DFT results

At the r2SCAN+U level, KCa6V4O17 (R-3m) shows a mean atomic volume of 14.3 Å³ per atom. At the RPBE level, the (110) surface of Th3Ni3Sb4 (I-43d) shows an E_ad of C using RPBE of 2.35 eV. According to r2SCAN+U, monoclinic Li₂Al₂VO₅ (No. 13) has a mean atomic volume of 8.4 Å³ per atom. At the DFT-r2SCAN level, monoclinic Sc₂Zr₄GeSe₁₂ (No. 12) shows an E_form of -1.50 eV atom⁻¹. According to DFT-r2SCAN, tetragonal CoIrGa₂ (No. 123) has a magnetization M of 0.00 μB per atom. According to DFT-r2SCAN, a (101)-oriented surface of tetragonal Ba₅Sn₄O₁₃ (No. 123) has a surface energy γ of 1.22 J/m². According to DFT-r2SCAN, Ta4RePt2 (I4/mmm) has an E_form of -0.54 eV atom⁻¹. According to r2SCAN+rVV10, tetragonal LiIn₂Al₂As₃Te₂ (No. 119) has a calculated VBM–CBM gap of 1.42 eV. At the DFT-r2SCAN level, CuInHfS3 (Cmcm) shows an E_form of -1.10 eV atom⁻¹. At the r2SCAN+rVV10 level, rhombohedral RbSrCl₃ (No. 148) shows a density of 2.63 g/cm3, a decomposition energy ΔE_d (compound minus competing phases) of 61 meV atom⁻¹ and an atomisation energy per atom of 3.97 eV atom⁻¹. At the the study of doping limits (r2SCAN, against HSE06's band edges) level, triclinic ZnSn₃O₇ (No. 2) shows a p-type Fermi level limit above E_v of 1.81 eV and an E_CBM − E_pin for n-type doping of -1.04 eV. At the r2SCAN+U level, LaCu2O4 (C2/c) shows a G-modulus of 52 GPa and a Young's modulus (Y) of 141 GPa. According to DD-RSH-CAM with spin-orbit coupling, monoclinic LiSr₂Mg₂GaN₄ (No. 12) has a calculated bandgap difference (lowest direct − fundamental, DD-RSH-CAM) of 0.00 eV. According to r2SCAN0, triclinic Ba₂₄AuZr₅O₃₄(O₂) (No. 1) has a density of 6.21 g/cm3 and a decomposition energy ΔE_d (compound minus competing phases) of 93 meV atom⁻¹. At the r2SCAN+rVV10 level, cubic ZrTi₃N₄ (No. 221) shows a compression modulus of 286 GPa. At the DFT-PBEsol level, a dilute Cr solute in orthorhombic Ta₁₁CrGe₂₄ (No. 21) shows a solution energy E_sol of the solute of 0.34 eV, an E_sol(dopant) at the solubility limit of 0.56 eV, a volume change per dopant atom of -5.1 Å³ and a binding energy E_bind between a dopant atom and a vacancy of 0.20 eV. At the DFT-r2SCAN level, a neutral Ni vacancy in NiW4S8 (P63mc) (Ni-rich) shows a formation energy E_f of -0.73 eV. According to DFT-r2SCAN, tetragonal BaNb₂O₃ (No. 139) has a decomposition energy ΔE_d (compound minus competing phases) of 79 meV atom⁻¹ and a DOS at E_F of 0.35 per eV per atom. At the r2SCAN+rVV10 level, rhombohedral Nb₂Pd₂Be₁₅ (No. 166) shows a compression modulus of 156 GPa. At the DFT-r2SCAN level, wurtzite silicon carbide shows a density of 3.22 g/cm3, a decomposition energy ΔE_d (compound minus competing phases) of -295 meV atom⁻¹ and an atomisation energy per atom of 6.44 eV atom⁻¹. Experiment gives it a density of 3.2 g/cm³ (2H wurtzite, single crystal, X-ray density, X-ray diffraction). Experiment gives SiC (phase not stated) a cohesive energy of 6.34 eV per atom. At the BEEF-vdW level, tetragonal NiGa₂ (No. 139) (compare: mixture) shows an energy of formation ΔE_f at the BEEF-vdW level of -0.297 eV atom⁻¹, a σ(ΔE_f) over the BEEF-vdW ensemble of 0.075 eV atom⁻¹, an ensemble spread of the energy of decomposition into competing phases of 8 meV atom⁻¹ and a fraction of the ensemble in which it is lower in energy than the mixture of competing phases of 6 %. According to DFT-PBEsol, cubic Zr₃TaN₄ (No. 221) has a magnetization M of 0.00 μB per atom. At the r2SCAN+rVV10 level, a neutral selenium monovacancy (V_Se) in rhombohedral Ba₃MgCdAs₂Se₂ (No. 160) (Se-rich conditions) shows a formation energy E_f of 4.94 eV. At the DFT-r2SCAN level, the (001) surface of TaW3B4 (Pmm2) shows a ΔE_ads of undissociated NH₃ at the r²SCAN level of -1.23 eV. According to DFT-PBEsol, trigonal SrZr₂N₃ (No. 164) has an E_form of -1.64 eV atom⁻¹. At the DFT-r2SCAN level, tetragonal TiRu₂Ga₂ (No. 139) shows a magnetization M of 0.00 μB per atom. At the DFT-HSE06 level, rhombohedral Li₂Be₇Nb₂O₁₁ (No. 160) shows a calculated VBM–CBM gap of 2.67 eV. According to r2SCAN+rVV10, tetragonal TlTaO₃ (No. 99) has a G-modulus of 82 GPa and a Young's modulus (Y) of 205 GPa. According to DFT-r2SCAN, hexagonal Pa₂Ni₉P (No. 187) (remark: the magnetic order is undecided) has a magnetization M of 0.06 μB per atom. According to r2SCAN+U, triclinic Fe₉O₁₀ (No. 2) has a G-modulus of 65 GPa and a Young's modulus (Y) of 172 GPa. At the an estimate of Ce³⁺'s light (r2SCAN+U ΔSCF and a learned potential's force constants) level, tetragonal CaYAlO₄ (CALYO) (No. 107) shows a Ce(III) luminescence Stokes shift (est.) of 0.47 eV and an estimated FWHM of each of the two Ce³⁺ emission bands at 300 K of 292 meV. At the DFT-r2SCAN level, HP-bismuth oxide shows a mean atomic volume of 16.1 Å³ per atom. Experimentally, Bi2O3 (P-421c) has a volume of 16.91 Å³/atom (diffraction).